DFT results

Formula; Symmetry; Case; lab value; Functional; Calculated band gap [eV]
orthorhombic ScNbO₄; Cmmm, No. 65; -; ScNbO4 (monoclinic wolframite-type, P2/c): band gap 4.8 eV (powder, UV-vis diffuse reflectance); DFT (LDA); 1.90
monoclinic Ta₂TiCN₂; Pm, No. 6; -; -; AM05; 0.00
trigonal BaMg₂Bi₂; P-3m1, No. 164; -; -; rSCAN; 0.97
trigonal ZnCdTe₂; P3m1, No. 156; 1:1 superlattice; -; HSE06@PBE; 1.35
monoclinic Na₂Bi₂S₃Te; Cm, No. 8; -; -; DFT (PBE); 1.10
CsSnBrCl₂ perovskite; P4/mmm, No. 123; -; CsSnBrCl2 (alloy, Pm-3m): band gap 2.42 eV (diffuse reflectance); DFT (PBE); 0.64
Ir; -; -; band gap 0 eV (a metal, no gap); DFT (PBEsol); 0.00
InScGaAlO6; R3; 1 + 1 superlattice; -; hybrid DFT (HSE06); 5.17
orthorhombic TaNb₃N₄; Pmm2, No. 25; -; -; revPBE; 0.00
MoSTe; -; 2D form, bilayer, 0° twist, Te atop S; -; hybrid DFT (HSE06); 0.39
MnBi₂Te₄; -; 2D form, parallel bilayer, Te-on-Te stacking; -; PBE+rVV10L+U; 0.71
Ge4SSe3; Pm; -; GeS0.25Se0.75 (alloy, Pnma): band gap 1.27 eV (nanostructure, diffuse reflectance); hybrid DFT (HSE06); 1.24